## CaRhSi2 in Cmcm
anisotropic Eliashberg theory in PBEsol results
superconducting critical temperature Tc (anisotropic Migdal–Eliashberg): 4.9 K

## Hf3TiO8 in Fmm2
DFT (r2SCAN) results
V/N: 10.9 Å^3/atom

## matlockite-type BaClF
hybrid DFT (HSE06) results
calculated Eg: 6.81 eV

## Mn2BiSb in P-6m2
DFT (r2SCAN) results
formation energy per atom: -0.14 eV/atom

## Hf2MoGe2 in P4/mbm
DFT (r2SCAN) results
formation energy per atom: -0.68 eV/atom

## La6B2N7 in C2/m
r2SCAN+rVV10 results
V/N: 15.6 Å^3/atom

## B2 YMg in Pm-3m
DFT (r2SCAN) results
V/N: 27.8 Å^3/atom
experiment: volume = 27.20 Å³/atom (diffraction)

## GeBr5Cl in P1
rev-vdW-DF2 results
ρ: 3.58 g/cc
decomposition energy ΔEd (compound minus competing phases): 86 meV/atom

## RbBrF2 in R-3m
r2SCAN+rVV10 results
ρ: 3.24 g/cc
decomposition energy ΔEd (compound minus competing phases): -8 meV/atom
cohesive energy per atom: 2.91 eV/atom

## B2 ZnSc
DFT (PBEsol) results
ω_log: 16.2 meV
λep⟨(ħω)²⟩: 131 meV²

## Cs2TeSe3 in Cm
r2SCAN+rVV10 results
V/N: 40.6 Å^3/atom

## Zr2LiS4 in P2/m
DFT-LDA results
absorption length at 30.4 nm (TDDFT): 18.6 nm
absorption length at 58.4 nm (TDDFT): 17.5 nm
reflectance at a wavelength of 30.4 nm from time-dependent density functional theory: 0.83 %
reflectance at a wavelength of 58.4 nm from time-dependent density functional theory: 10.8 %
1/e absorption depth at 30.4 nm normalised to that at 58.4 nm: 1.1

## Cu4MgP2 in P42/mnm
PBEsol, Reuss's bound at 300 K results
BR (300 K, PBEsol): 114.4 GPa

## Sb2O5 in C2/c
DFT (r2SCAN) results
Tr(κL)/3 of the isotopically pure material at 300 K (BTE, r2SCAN functional): 16.87 W m⁻¹ K⁻¹
τ_4ph⁻¹/τ_tot⁻¹ for heat-carrying modes (r2SCAN-BTE, T = 300 K): 3 %

## YHSe in P63/mmc, carriers: holes
PBEsol, with the gap widened to HSE06's results
ε∞ (scissor-corrected to the HSE06 gap): 7.6
static dielectric constant ε0 with a scissor correction to the HSE06 gap: 15.6

## B1 ScSb
DFT (r2SCAN) results
formation energy per atom: -1.12 eV/atom
experiment: formation enthalpy = -224 kJ/mol (298 K, direct synthesis calorimetry)

## RuPo2 in Pa-3
DFT (r2SCAN) results
bulk elastic modulus: 100 GPa

## ReAlSi in Ibam
DFT (r2SCAN) results
ρ: 9.93 g/cc
decomposition energy ΔEd (compound minus competing phases): 28 meV/atom
cohesive energy per atom: 5.76 eV/atom

## kappa-Co3AlC in Pm-3m
DFT (r2SCAN) results
bandwidth of hyperbolic dispersion: 0.00 eV
metric chroma (C*): 6
L* colour parameter: 77
CIELAB red–green component: 2
CIE 1976 colour parameter b*: 5
smallest principal plasma frequency ħω_p: 3.82 eV

## PbRb2GeCl6 in Pc
DFT (r2SCAN) results
magnetization M: 0.00 Bohr magnetons per atom

## LuScB2O6 in P2/c
DFT (r2SCAN) results
ρ: 5.27 g/cc
decomposition energy ΔEd (compound minus competing phases): 14 meV/atom
cohesive energy per atom: 7.07 eV/atom

## NiAs-type BaO in P63/mmc, gap: G0W0
the Bethe-Salpeter equation (on r2SCAN's bands, from G0W0's gap) results
calculated E_opt (lowest bright exciton, QP gap from G0W0): 3.87 eV

## NbBaHO2 in P4/mmm
r2SCAN+rVV10 results
cohesive energy per atom: 5.55 eV/atom

## BeLiP in P4/nmm
r2SCAN, of the electrons alone results
refraction index: 2.736
birefringence: 0.301